Task: estimate the r2SCAN result for chalcopyrite CdSiP₂.
Answer: a-axis lattice constant 5.693 angstrom and length of lattice vector c 10.48 angstrom
As measured, it has a = 5.678 Å.

Task: estimate the r2SCAN result for Au1 Mg2 [Pnma].
Answer: a-axis lattice constant 6.021 angstrom, cell length b 4.466 angstrom and length of lattice vector c 8.443 angstrom
As measured, it has a = 6.114, b = 4.52, c = 8.256 Å (diffraction, on the paper's own axes).

Q: What does r2SCAN give for N3 Nb1 Ti1 W1 [P6̄]?
A: The a-axis lattice constant is 5.000 angstrom and the length of lattice vector c is 2.815 angstrom.

Q: What does r2SCAN give for Cu9Al2Ge [P4/mmm]?
A: The a-axis lattice constant is 3.668 angstrom and the length of lattice vector c is 10.84 angstrom.

Task: estimate the r2SCAN result for Te-site Br in Sc1 Te2 Tl1 [R3̄m] (1/14 substitution).
Answer: a-axis lattice constant 4.231 angstrom, length of lattice vector c 24.50 angstrom, average distance from the impurity site to the 3 nearest atoms 2.891 angstrom and relative variation of the volume per atom -0.635 %

Q: What does r2SCAN give for Te-site Br in NaCl-type GaTe (1/27 substitution)?
A: The a-axis lattice constant is 5.877 angstrom, the average distance from the impurity site to the 6 nearest atoms is 3.069 angstrom and the relative variation of the volume per atom is 0.486 %.

Task: estimate the r2SCAN result for Co4 Rh1 [P6̄m2].
Answer: a-axis lattice constant 2.558 angstrom and length of lattice vector c 20.31 angstrom

Q: What does r2SCAN give for Mg3Y3IrPt2 [P31m]?
A: The a-axis lattice constant is 7.317 angstrom and the length of lattice vector c is 4.083 angstrom.

Q: What does r2SCAN give for Zn-site Ag (site 3 of 3) in Cd3 S4 Te2 Zn3 [P3m1] (1/12 substitution)?
A: The a-axis lattice constant is 4.150 angstrom, the length of lattice vector c is 20.49 angstrom, the average distance from the impurity site to the 4 nearest atoms is 2.653 angstrom and the relative variation of the volume per atom is 0.331 %.

Q: What does r2SCAN give for Co1 Rh3 Zr4 [Pm]?
A: The a-axis lattice constant is 5.243 angstrom, the cell length b is 4.411 angstrom, the length of lattice vector c is 6.088 angstrom, the calculated density is 8.640 g/cc, the mean nearest-neighbor separation is 2.592 angstrom and the avg. distance from Rh to its 11 NNs is 2.866 angstrom.

Q: What does PBEsol give for Al3 As2 Sb1 [Imm2]?
A: The a-axis lattice constant is 4.129 angstrom, the cell length b is 12.39 angstrom, the length of lattice vector c is 5.840 angstrom, the calculated density is 3.918 g/cc, the mean nearest-neighbor separation is 2.492 angstrom and the avg. distance from Sb to its 4 NNs is 2.642 angstrom.

Q: What does HSE06 give for O-site S (4-fold site) in perovskite LaLuO₃ (1/24 substitution)?
A: The a-axis lattice constant is 5.975 angstrom, the cell length b is 8.659 angstrom, the length of lattice vector c is 5.844 angstrom, the average distance from the impurity site to the 4 nearest atoms is 2.647 angstrom and the relative variation of the volume per atom is 3.040 %.

Q: What does HSE06 give for N substituting for O in CaWO4 [I41/amd] (1 in 24)?
A: The a-axis lattice constant is 7.405 angstrom, the length of lattice vector c is 6.692 angstrom, the mean distance between the dopant and the closest atom is 1.851 angstrom and the relative variation of the volume per atom is 0.615 %.

Task: estimate the HSE06 result for Si-site Sb in O7 Si2 Sr1 Ti1 [Cmcm] (1/8 substitution).
Answer: a-axis lattice constant 5.361 angstrom, cell length b 14.60 angstrom, length of lattice vector c 7.160 angstrom, average distance from the impurity site to the 4 nearest atoms 1.949 angstrom and relative variation of the volume per atom 1.295 %

Q: What does r2SCAN give for S3 Sc2 [Fddd]?
A: The a-axis lattice constant is 7.416 angstrom, the cell length b is 10.42 angstrom and the length of lattice vector c is 22.11 angstrom.

Q: What does r2SCAN give for Cu-site Pd in stannite-type Cu₂ZnGeTe₄ (dopant: Pd, 25%)?
A: The a-axis lattice constant is 6.008 angstrom, the length of lattice vector c is 12.17 angstrom, the average distance from the impurity site to the 4 nearest atoms is 2.608 angstrom and the relative variation of the volume per atom is 0.979 %.